Simulation summary

Formula; Space group; Case; Functional; Remark; Result; observed
Ti2V3Cu; R-3m, No. 166; -; r2SCAN; -; mean atomic volume 14.3 Å³/atom; -
SrMnF5; C2/c, No. 15; Cd_{Mn}, 1/4 substitution; LDA; not the ground state; "total magnetic moment per cell 11 μB; maximum spin magnetic moment on a single atom 3.287 μB"; -
CuAuAgIn2; P3m1, No. 156; -; GAM; doubtful; DOS within ~0.4 eV of EF 0.250 states/eV per atom; -
Pt4Pd5Zn4; I4/m; (110) surface, 20.5 Å film; HSE06; doubtful: it includes the strain energy of another functional's geometry; surface energy 1.76 J m⁻²; -
Zr5CdPb3; P63/mcm; neutral Cd-on-Pb antisite, 36-atom cell, from the pure elements; PET-OMat-S (machine-learned potential); -; energy of formation 0.69 eV; -
Au6In2Sn; C2/m; neutral In vacancy, 27-atom cell; r2SCAN; -; DOS within ~0.4 eV of EF 0.301 states/eV per atom; -
Sr2Ag2ZrS5; C2/m, No. 12; neutral V_{Sr}, 30-atom cell, μi = μi(pure element); HSE06; doubtful: it includes the strain energy of another functional's geometry; energy of formation 6.53 eV; -
Nb4Ru; R-3m; -; PET-OMAD-S (machine-learned potential); -; mean atomic volume 16.6 Å³/atom; -
ordered In0.25Ga0.75P0.75Sb0.25; Pm, No. 6; Pb_{In}, 1/4 substitution; r2SCAN; doubtful; substitutional energy 1.58 eV; -
HfWSi; -; (100) slab, approx. thickness 10 Å, Zr instead of the outermost Hf; PBEsol; -; work function φ 3.28 eV; -
ordered Ga0.5Al0.5As0.5Sb0.5; Pmc21, No. 26; -; PBEsol; -; "Hill-averaged shear modulus GH 33.43 GPa; aggregate Young's modulus Y (VRH) 84.85 GPa; polycrystalline Poisson's ratio ν (Hill average) 0.269; theoretical Vickers hardness (Hv, empirical model) 5.047 GPa; vL (polycrystal) 4.734 km s⁻¹"; -
Fe4Ni5; I4/mmm, No. 139; (100) surface, 3.8 Å slab; r2SCAN; -; surface energy 2.54 J m⁻²; -
NiAgF2; R-3m, No. 166; (11-20) surface, 5.8 Å slab; r2SCAN; doubtful; "DOS within ~0.2 eV of EF 0.465 states/eV per atom; spin polarisation near the Fermi level -70.14 %"; -
Cu2ZrTeS2; C2/m, No. 12; -; PET-OMAD-S (machine-learned potential); -; bulk modulus B0 51 GPa; -
ilmenite NiTiO3; R-3; Sn substituting for Ni, 25% Sn; LDA; not the ground state; "total magnetic moment per cell 3.931 μB; maximum spin magnetic moment on a single atom 1.472 μB"; -
In2GaBP4; Pm, No. 6; neutral V_{P} (site 4 of 4), 32-site supercell; r2SCANh; -; maximum spin magnetic moment on a single atom 0.108 μB; -
Ba2LaRuO6; R-3; -; TM; not the ground state; maximum spin magnetic moment on a single atom 1.998 μB; Ba2LaRuO6 (P-1): ordered moment = 1.96 μB (powder, for Ru, neutron diffraction)
MgPb4Se5; C2/m; (110) surface, 12.0 Å film; PBEsol; -; ionization potential (IP) 4.70 eV; -
MgZr; -; (001) slab, approximately 10 Å thick, {100} in cubic notation, with silver replacing the outermost magnesium; LDA; -; theoretical energy gap 0.00 eV; -
PdIn2; Fm-3m, No. 225; -; HISS; -; theoretical energy gap 0.00 eV; -
Pb4CdS5; I4; (110) surface, 19.4 Å film; HISS; -; ionization potential (IP) 5.07 eV; -
Lu5Rh3; P63/mcm, No. 193; neutral V_{Lu} (3-fold site), supercell of 32 atoms, under rhodium-rich conditions; HSE06; doubtful: it includes the strain energy of another functional's geometry; energy of formation 1.10 eV; -
La8Ag2Al; C2/m, No. 12; (110) surface, 9.8 Å slab; HSE06; -; work function φ 2.69 eV; -
Sr3Ca4; I4/mmm, No. 139; -; r2SCAN; -; DOS within ~0.4 eV of EF 1.334 states/eV per atom; -